Simulation summary

NaMg4Al [P-6m2] was studied in r2SCAN+rVV10, where its volume equals 22.6 Å³/atom.
InLaN$_2$ [Pnma] was studied in DFT (r2SCAN), where its volume equals 15.5 Å³/atom.
CsHf4Ta2N9 [P-1] was studied in DFT (r2SCAN), where its volume equals 16.9 Å³/atom.
TaNd$_3$O$_7$ [Cmcm] was studied in hybrid DFT (HSE06), where its volume equals 14.3 Å³/atom. As measured, TaNd3O7 (C2221) has a volume of 14.38 Å³/atom (298 K, diffraction).
YAg5Te4 [P-1] was studied in r2SCAN+rVV10, where its volume equals 26.2 Å³/atom.
V$_2$AlLa$_2$Na$_2$O$_{10}$ [I4/mmm] was studied in DFT (r2SCAN), where its volume equals 11.4 Å³/atom.
Within DFT (PBEsol), Zr2Mo2C3As [P63/mmc] is found to have a volume of 12.7 Å³/atom.
Within DFT (r2SCAN), Ir$_7$LaCs$_8$O$_{24}$ [R$\bar{3}$m] is found to have a volume of 17.7 Å³/atom.